Computed values

| formula | space group | case | method | remark | result | experiment |
|---|---|---|---|---|---|---|
| Li<sub>2</sub>SO<sub>4</sub>·H<sub>2</sub>O | P2<sub>1</sub> | based on the r2SCAN crystal structure | CAM-B3LYP | - | calculated band gap 10.85 eV | - |
| orthorhombic diarsenic pentoxide | - | - | PET-OMat (a learned potential that was trained on PBE), at its own relaxed structure and not DFT's | - | ΔE<sub>f</sub> -1.05 eV atom⁻¹ | formation enthalpy -1.37 eV/atom (298 K) |
| B3 K1 O9 Zn4 | P2/c | - | PBE+D3 | - | lattice parameter a 6.929 angstrom; b 5.016 angstrom; c 12.539 angstrom; angle between the a and c axes 92.88 deg | - |
| rock-salt AgF | Fm-3m | - | revTPSS | - | volume per atom 14.8 Å3/atom | volume 14.89 Å³/atom (diffraction) |
| AuTeI | P2<sub>1</sub>/c | - | GGA-PBEsol | - | ΔE<sub>f</sub> -0.10 eV atom⁻¹ | - |
| B2 nickel titanium | - | - | rev-vdW-DF2 | - | K<sub>0</sub> 169 GPa | bulk modulus 140 GPa (B2) |
| cotunnite-type strontium hydride | Pnma | - | vdW-DF3-opt2 | - | lattice parameter a 6.287 angstrom; b 3.815 angstrom; c 7.253 angstrom | a = 6.382, b = 3.874, c = 7.322 Å (powder X-ray diffraction, on the paper's own axes) |
| zinc-blende cadmium(II) sulfide | - | - | HSE | - | ΔE<sub>f</sub> -0.77 eV atom⁻¹ | formation enthalpy -148 kJ/mol (give or take 0.022, at 298 K, by oxide melt solution calorimetry) |
| Ba2NiWO6 | Fm-3m | - | r²SCAN+rVV10 | - | lattice parameter a 8.039 angstrom | a = 8.075 Å (polycrystal, powder X-ray diffraction) |
| Mg7Si4O14(OH)2 | C2 | - | DFT-LDA | - | aggregate shear modulus 96.8 GPa; polycrystalline Young's modulus E 240 GPa; Poisson's ratio of a randomly oriented polycrystal 0.240 | - |
| FeOCl | Pmmn | on the r2SCAN+U+rVV10 structure | PBE0 | - | calculated band gap 3.68 eV | band gap 1.9 eV |
| tetraiodosilane | Pa-3 | - | GGA-PBE | - | ΔE<sub>f</sub> -0.38 eV atom⁻¹ | formation enthalpy -189.5 kJ/mol (298 K) |
| Cr2GaC | P63/mmc | - | MS2 | in its own antiferromagnetic order | net spin moment 0.00 Bohr magnetons per atom | - |
| α-hafnium | - | - | vdW-DF2 | - | lattice parameter a 3.249 angstrom; c 5.136 angstrom | a = 3.2, c = 5.08 Å (hcp) |
| CuNb3O8 | P21/c | - | HSE | - | calculated direct band gap 2.15 eV | smallest direct gap 1.45 eV (powder, optical absorption edge) |
| haydeeite (Cu<sub>3</sub>Mg(OH)<sub>6</sub>Cl<sub>2</sub>) | - | - | HSEsol | - | lattice parameter a 6.193 angstrom; c 5.698 angstrom | a = 6.273, c = 5.747 Å (293 K, diffraction) |
| rock-salt titanium mononitride | - | - | MACE-MPA-0 (a learned potential that was trained on PBE), at its own relaxed structure and not DFT's | - | ΔE<sub>f</sub> -1.72 eV atom⁻¹ | formation enthalpy -337.6 kJ/mol (298.15 K) |
| CsCl-type GdRh | - | - | LAK | - | lattice parameter a 3.535 angstrom | a = 3.443 Å (CsCl type) |
| tungsten hexachloride | R-3 | - | revPBE | it relaxed far from the starting structure | lattice parameter a 8.126 angstrom; c 20.447 angstrom | a = 6.088, c = 16.68 Å (α) |
| silver pyrovanadate | Pbca | - | HSE06+D3 | - | volume per atom 13.4 Å3/atom | - |
| wurtzite ZnO | P63mc | - | revTPSS | - | aggregate shear modulus 33.8 GPa; polycrystalline Young's modulus E 93.9 GPa; Poisson's ratio of a randomly oriented polycrystal 0.388; single-crystal elastic constant C11 189 GPa; single-crystal elastic constant C12 123 GPa; single-crystal elastic constant C13 111 GPa | shear modulus 45.5 GPa (single crystal, 298 K), Young's modulus 120 GPa (303 K), Poisson's ratio 0.358 (single crystal), C11 209 GPa (single crystal), C12 120 GPa (zincite, single crystal, 298 K), C13 106.1 GPa (300 K) |
| ferroelectric lithium tantalate | R3c | - | r²SCAN | - | lattice parameter a 5.141 angstrom | a = 5.154, c = 13.781 Å (single crystal, 298 K, congruent composition) |
| β-gallia | - | - | GGA-PBEsol | - | volume per atom 10.6 Å3/atom | volume 10.44 Å³/atom (273 K, diffraction) |
| Sr2SnS3F2 | Pnma | - | GGA-PBEsol | - | ΔE<sub>f</sub> -2.21 eV atom⁻¹ | - |